[PET-OMAD-S (machine-learned potential)] TiGe (space group P-3m1, trigonal): heat of formation = -0.04 eV/atom
[GGA-PBE] tetragonal PbTiO₃, external pressure of 10 GPa: computed E_g^dir = 1.816 eV
[r²SCAN] TaNbN2 (space group P-6m2) (remark: without LO-TO splitting): highest phonon wavenumber at q = 0 (without LO–TO splitting) = 620 cm-1
[rigid-ion Morse (force field)] CaZn₃O₄ (space group P-43m, cubic): Hill-averaged shear modulus G_H = 19.73 GPa, Hill-averaged Young's modulus = 56.22 GPa, single-crystal elastic constant C11 = 139.7 GPa, single-crystal elastic constant C12 = 116.5 GPa, single-crystal elastic constant C44 = 28.19 GPa, Poisson's ratio from the Hill-averaged bulk and shear moduli = 0.425
[GGA-PBEsol] rock-salt CaO (space group Fm-3m), +3.6% biaxial strain in the (001) plane: V/N = 14.4 A^3/atom [lab value: unstrained CaO (Fm-3m): volume 13.92 Å³/atom (298 K, diffraction)]
[PET-MAD-S 1.6 (machine-learned potential)] Sb₂GaP₂As (space group I-4m2, tetragonal): lowest zone-center optical phonon frequency (negative if imaginary) = -49.42 cm-1
[GGA-PBEsol] ordered Sn₀.₂₅Si₀.₇₅ (space group Fmm2, orthorhombic), under biaxial strain of -0.5% in the (001) plane: bulk modulus K = 71 GPa
[optB88-vdW] V₂CN (space group P-6m2, hexagonal): bulk modulus K = 257 GPa